Calculated properties

Q: What does LDA give for α-elemental tin (Fd-3m, cubic) (-1% biaxial strain parallel to (001))?
A: The calculated band gap Eg is 0.00 eV.
As measured, unstrained Sn (α, Fd-3m) has a band gap of 0.0 eV (0 K).

Q: What does PBEsol give for K3TaNb2O9 (Cm, monoclinic) (-1% biaxial strain parallel to (100))?
A: The unit-cell parameter a is 5.710 Å, the lattice parameter b is 5.601 Å, the lattice parameter c is 11.84 Å, the mass per unit volume is 5.510 g/cm^3, the mean nearest-neighbour distance is 2.096 Å and the minimum first-shell distance around O is 1.890 Å.

Q: What does PBE give for perovskite-type Mn4C (Pm-3m, cubic) (under biaxial strain of -3% in the (111) plane, other dimensions fixed) (remark: doubtful)?
A: The mean nearest-neighbour distance is 1.996 Å, the minimum first-shell distance around Mn is 1.849 Å and the largest Mn–ligand distance in the first coordination shell is 2.641 Å.

Task: estimate the PBE result for rutile-type manganous fluoride.
Answer: V/N 13.5 Å³/atom
In experiments on it, the volume is 13.10 Å³/atom (diffraction).

Task: estimate the PBEsol result for Sb3N5 (Cmcm, orthorhombic) (+2.4% axial strain in the [001] direction).
Answer: largest N–ligand distance in the first coordination shell 2.266 Å and average Poisson strain -0.609 %

Q: What does MACE-MPA-0 (machine-learned potential) give for ordered Sn0.5Ge0.5Te2 (Cmmm, orthorhombic) (remark: doubtful: it relaxed to a cell whose proportions differ from the given one's by over 8%)?
A: The lowest zone-center optical phonon frequency (negative if imaginary) is -53.43 cm^-1.

Q: What does PET-MAD-S 1.6 (machine-learned potential) give for ordered Cd0.5Hg0.5Te (P1, triclinic)?
A: The V/N is 31.7 Å³/atom.

Q: What does PBEsol give for Nb2TiRe (P2/m, monoclinic) (+1.2% biaxial strain parallel to (001))?
A: The lowest zone-center optical phonon frequency (negative if imaginary) is 143.2 cm^-1.

Q: What does PW91 give for MoReS4 (Pm, monoclinic) (+1% axial strain in the [100] direction)?
A: The electronic DOS in a window of about ±0.2 eV centered on the Fermi energy is 0.524 states/eV per atom.

Task: estimate the PBEsol result for Rb2MnS2 (Ibam, orthorhombic) (remark: not the ground state).
Answer: magnetization M 1.00 μB per atom

Q: What does HSE03 give for TiO2 (titanium(IV) oxide) (P3221, trigonal)?
A: The calculated band gap Eg is 4.72 eV.
Measurements on TiO2 (anatase, I41/amd) find a band gap of 3.2 eV.

Task: estimate the r2SCAN result for LuGaPAs (Pmm2, orthorhombic) (-1.6% biaxial strain parallel to (010)).
Answer: calculated lowest direct bandgap 1.013 eV